CaCu2O3 [Cmmm, no. 65] | r²SCAN | calculated direct band gap 1.39 eV
zinc indium sulfide [C2/c, no. 15] | GGA-PBE | mass density 3.78 g/cm³ | energy relative to competing phases 46 meV/atom | atomisation energy per atom 3.16 eV per atom [experiment: ZnIn2S4 ((III)a layered polytype, R3m): density 4.38 g/cm³]
CuGa3Ni2Y3 [P-62m, no. 189] | r²SCAN | mass density 6.76 g/cm³ | energy relative to competing phases 31 meV/atom | atomisation energy per atom 4.38 eV per atom | DOS at E_F 0.66 per eV per atom
ClO4TaTh [C2/m, no. 12] | HSE | calculated band gap 5.66 eV
ClNbTe [R3m, no. 160] | r2SCAN+rVV10 | calculated direct band gap 1.54 eV
Cs2AgCuF6 [I4/mmm] | r²SCAN | mass density 5.61 g/cm³ | energy relative to competing phases -22 meV/atom | atomisation energy per atom 3.58 eV per atom
AgCuF6K2 [P21/c, no. 14] | a study of an altermagnet's splitting in HSE06 (with r2SCAN's k-mesh correction) (remark: from a coarse k-mesh) | HSE06 mean altermagnetic band splitting 0.002 eV
ReOs3 [P63/mmc] | GGA-PBE | formation energy from the elements -0.08 eV per atom
NbO7V2 [R-3m, no. 166] | r²SCAN | calculated band gap 0.00 eV
InY2 [P63/mmc, no. 194] | GGA-PBE | compression modulus 54 GPa
F6MnRe [R-3, no. 148] | r2SCAN+U | maximum magnetic moment on an individual atom 4.26 μ_B | net magnetization 0.21 T
HfMnO3 [R32, no. 155] | HSE | calculated direct band gap 4.65 eV
molybdenum iron boride [Immm, no. 71] | r²SCAN | mass density 8.64 g/cm³ | energy relative to competing phases 41 meV/atom | atomisation energy per atom 6.07 eV per atom | DOS at E_F 0.40 per eV per atom [experiment: Mo2FeB2 (P4/mbm): density 8.441 g/cm³]
B2ErW2 [C2/c, no. 15] | GGA-PBE | formation energy from the elements -0.09 eV per atom
B5CK [Pmc21, no. 26] | GGA-PBE | net spin moment 0.00 μ_B/atom
Mn6Ni16P7 [Fm-3m] | r²SCAN | volume 11.2 Å3/atom [experiment: volume 11.57 Å³/atom (diffraction)]